crystal	symmetry	case	method	computed energy band gap [eV]	experiment
orthorhombic Sc4Tb	Fmmm, No. 69	-	PBEsol	0.00	-
tetragonal ordered InP0.4Sb0.6	I-4m2, No. 119	-	HSE06	0.31	-
trigonal ordered Ga0.5Al0.5Se0.5S0.5	P3m1, No. 156	-	HSE06+D3(BJ)	1.86	-
trigonal ordered In0.75Al0.25P0.25Sb0.75	P3m1, No. 156	on the lattice of In3AlPAs3	revTPSS	0.00	-
molybdic anhydride-II	-	-	GLLB-SC	3.70	MoO3 (orthorhombic alpha-MoO3, Pnma): band gap = 3.2 eV
rhombohedral V2MoS6	R-3, No. 148	on the lattice of MoSn2S6	HSE06	0.00	-
cubic LiRbSeO4	F-43m, No. 216	on the lattice of CsLiSeO4	r2SCAN	4.64	-
TiTa4Mo	C2/m	-1.5% uniaxial strain along [100]	r2SCAN+D3(BJ)-ATM+SOC	0.00	-
monoclinic calcium dioxide (CaO2)	C2/c, No. 15	+3% uniaxial strain along [010]	DD-RSH-CAM	7.93	-
cubic GaAu2Mn	Fm-3m, No. 225	+2.4% uniaxial strain along [110], other dimensions held	BLYP	0.00	-
tetragonal AlScLi2O4	I-42m, No. 121	-	HSE03	6.32	-
tetragonal AlCo2Ta	P4/mmm, No. 123	-	PBEsol+DMFT	0.00	-
hexagonal zinc monosulfide	-	-	DD-RSH-CAM	4.17	band gap = 3.91 eV (2H, 2 K, gap at Gamma)
SbBN2	P-4m2	on the lattice of AlBN2	HSEsol	0.00	-
trigonal Mo3Ge2Sn	P3m1, No. 156	-	PBEsol	0.00	-
orthorhombic GeAsSe	Pnna, No. 52	+1.5% biaxial strain in the (001) plane	LDA	1.28	-